First-principles data

| Compound | Symmetry | Functional | Formation enthalpy [eV/atom] | expt. |
|---|---|---|---|---|
| LiBaGe2 | Pnma | r²SCAN+rVV10 | -0.63 | - |
| β-BiI | C2/m | r²SCAN+rVV10 | -0.33 | formation enthalpy -13.33 kcal/mol (298 K) |
| As1 Cs1 O3 | #36 | DFT (r2SCAN) | -1.67 | - |
| Ba5Cu42P10 | P4/mmm | DFT (r2SCAN) | -0.29 | - |
| Cd1 H1 I1 S1 | #31 | optB86b-vdW | -0.42 | - |
| YThSbTe | P4/mmm | DFT (r2SCAN) | -1.30 | - |
| La2ON | R-3m | r²SCAN+rVV10 | -2.44 | - |
| ordered Sn₀.₅Ge₀.₅S | #31 | optB86b-vdW | -0.43 | - |
| 2H epsilon-gallium selenide | - | r²SCAN+D4 | -0.68 | formation enthalpy -159 kJ/mol, or -0.824 eV/atom (298 K) |
| InVO4 | I41/amd | DFT (r2SCAN) | -2.22 | - |
| Cs1 K1 O3 Te1 | #164 | r²SCAN+rVV10 | -1.69 | - |
| Li2 Mg1 Si1 Te4 | #121 | r²SCAN+rVV10 | -0.72 | - |